First-principles data

crystal, space group, case, experiment, method, remark, result
γ-CsPbI3, Pnma, -, "a = 8.864, b = 12.484, c = 8.578 Å (295 K, diffraction, on the paper's own axes)", MS2, -, lattice constant a 9.000 Å; lattice constant b 12.518 Å; lattice constant c 8.565 Å
V, Im-3m, -, a = 3.03 Å (bcc), LDA, -, lattice constant a 2.926 Å
YMnO3, P63cm, -, "ordered moment 3.09 μB (hexagonal ferroelectric, for Mn, 1.5 K, neutron powder diffraction)", r²SCAN, -, spin moment of Mn 3.16 μB
Co2FeSi, Fm-3m, -, "formation enthalpy -154 kJ/mol (powder, 298 K, high-temperature direct synthesis calorimetry)", PBE, -, energy of formation -0.35 eV per atom
scheelite-type BaMoO4, I41/a, on the r2SCAN structure, -, r2SCAN with independent particles and HSE06's gap, -, electronic permittivity 3.76
Eu3S4, I-43d, -, -, vdW-DF-cx, -, energy of formation -2.12 eV per atom
2H-SnS2, -, -, "highest zone-centre phonon 339 cm⁻¹ (single crystal, room-temperature far-infrared reflectivity)", rev-vdW-DF2, without LO-TO splitting, top optical phonon 327 cm⁻¹
Na2ZnSn2S6, Fdd2, -, -, BEEF-vdW, -, energy of formation -0.75 eV per atom
Pd2In3, P-3m1, -, "formation enthalpy -285 kJ/mol (at 300 K, by direct drop calorimetry)", r²SCAN, -, energy of formation -0.56 eV per atom
xenotime YPO4, I41/amd, -, highest zone-centre phonon 1058 cm⁻¹ (Raman), HSEsol, without LO-TO splitting, top optical phonon 1090 cm⁻¹
TiFe, Pm-3m, -, volume 13.18 Å³/atom (diffraction), LAK, -, volume 14.8 Å³ per atom
FeV2O4, Fd-3m, -, -, HSE06, -, bulk modulus 182 GPa
Ni3Ti-type TiPd3, -, -, "formation enthalpy -0.6737 eV/atom (powder, direct synthesis calorimetry)", PBEsol, -, energy of formation -0.68 eV per atom
TbFeO3, Pnma, -, -, r2SCAN0, in its own antiferromagnetic order; 4f moments left out, net moment 0.00 μB per atom
fluorite-type CoSi2, Fm-3m, -, volume 12.87 Å³/atom (diffraction), PBE0, -, volume 12.4 Å³ per atom
galena (PbS), -, -, "volume 26.06 Å³/atom (250 K, diffraction)", HSEsol, -, volume 25.6 Å³ per atom
TlAgTe2, I-4m2, -, "formation enthalpy -71.51 kJ/mol (298 K, EMF)", PBEsol, -, energy of formation 0.00 eV per atom
rhombohedral S, R-3, -, S (Fddd): band gap 2.65 eV (298 K), revPBE+D3, -, theoretical band gap 1.72 eV
In4Te3, Pnnm, -, "a = 12.756, b = 15.63, c = 4.441 Å (diffraction, on the paper's own axes)", HSEsol, -, lattice constant a 12.697 Å; lattice constant b 15.592 Å; lattice constant c 4.423 Å
LaCuOTe, P4/nmm, -, "a = 4.181, c = 9.342 Å (Rietveld refinement of powder diffraction)", HSE06+D3, -, lattice constant a 4.120 Å; lattice constant c 9.102 Å
rhombohedral GaF3, -, -, band gap 9.8 eV, PBE0, -, theoretical least direct gap 8.29 eV
2-MnP4, -, -, -, LDA, -, spin moment of Mn 0.00 μB
melilite-type Ca2ZnSi2O7, -, -, volume 12.80 Å³/atom (diffraction), PBEsol, -, volume 12.6 Å³ per atom
W5B21, P63/m, -, -, HSEsol, -, energy of formation -0.24 eV per atom